First-principles data

DFT-PBEsol gives Sn2SiGeO8 (space group P1) a crystallographic density Dx of 3.564 g/cm3, a mean nearest-neighbour distance of 1.782 Å, a lattice constant a of 5.227 Å, a cell length b of 5.239 Å, a c-axis lattice parameter of 9.146 Å and an average nearest-neighbor distance around Si (CN = 4) of 1.632 Å.

DFT (LDA) predicts that the ordered In₀.₅Ga₀.₅Bi(001) surface (space group P4̄m2, #115) (thickness t = 19.0 Å) (remark: doubtful: the k-mesh, or the interpolation on it, may be too coarse) has a density of states N(E) averaged over approximately EF ± 0.2 eV of 0.295 states/eV per atom.

DFT-PBEsol gives the (11-20) surface of 1H-CaAlSi (space group P-6m2) (8.4 Å film) (remark: doubtful: it includes the strain energy of another functional's geometry) a surface energy σ of 1.1 J/m2.

DFT-PBEsol gives the R8 Ge(112̄0) surface (film thickness: 12.5 Å, termination: H) an E_vac − E_VBM of 4.3 eV.

SevenNet-l3i5 (machine-learned potential) gives ordered MgSn₀.₅Ge₀.₅O₂ (space group Pm, #6) a maximum zone-centre vibrational frequency of the computational cell of 559.8 cm^-1.

r2SCAN+rVV10 predicts that a neutral Cl vacancy (4-fold site) in cotunnite (PbCl2) (space group Pnma) (24-atom cell, Cl-rich) (remark: doubtful: it includes the strain energy of another functional's geometry) has a formation enthalpy of 3.5 eV.

MACE-MPA-0 (machine-learned potential) predicts that a substitutional O impurity at the N site (O_N) (site 3 of 4) in ordered Ga₀.₇₅Al₀.₂₅N (space group P3m1, #156) (on 1 of 16 sublattice sites) has a ΔE_sub of -1.8 eV.

DFT-PBEsol gives a substitutional Mn impurity at the Ni site (Mn_Ni) in CoNiSi (space group F4̄3m, #216) (on 1 of 8 sublattice sites) (remark: doubtful) a net spin magnetic moment per cell of 9.789 Bohr magnetons.

SevenNet-l3i5 (machine-learned potential) predicts that HfB₂ (space group Cmmm, #65) has a V/N of 10 Å^3/atom. When HfB2 (P6/mmm) is measured, the volume is 9.90 Å³/atom (diffraction).

DFT-PBE predicts that a substitutional Sn impurity at the vanadium site (Sn_V) in Hf₂TiVN₄ (space group P2/m, #10) (on 1 of 4 sublattice sites) has a ΔE_sub of 5.3 eV.

RPBE gives the MnSb₄(110) surface (space group C2/m, #12) (thickness t = 3.9 Å) a vacuum work function of 4.0 eV.

rev-vdW-DF2 gives NbSSe (space group P-6m2) (remark: doubtful) a density of states N(E) averaged over approximately EF ± 0.4 eV of 0.692 states/eV per atom.

DFT-PBE gives RuAl (space group R3̄m, #166) a density of states N(E) averaged over approximately EF ± 0.4 eV of 0.755 states/eV per atom, an orientationally averaged unscreened plasma frequency of 7.606 eV, a ħω_p,ab of 7.604 eV, a c-axis Drude plasma frequency of 7.608 eV, a (ρλ)_avg over directions of 5.752 10⁻¹⁶ Ω m² and a basal-plane resistivity scaling figure of merit (ρ0λ) of 5.751 10⁻¹⁶ Ω m².

DFT-r2SCAN predicts that the anti-NiAs-type NbN(112̄0) surface (thickness t = 6.0 Å) has a density of states N(E) averaged over approximately EF ± 0.2 eV of 0.569 states/eV per atom.

DFT-PBE predicts that the TaWO₄(100) surface (space group Cmmm, #65) (thickness t = 14.0 Å) (remark: doubtful: it includes the strain energy of another functional's geometry) has a surface energy σ of 1.3 J/m2.

DFT (LDA) predicts that rutile HfO₂ (remark: doubtful: it includes the strain energy of another functional's geometry) has a formation energy per atom of -3.9 eV/atom. In the lab, HfO2 (monoclinic, P21/c) shows a formation enthalpy of -1144.7 kJ/mol (298 K).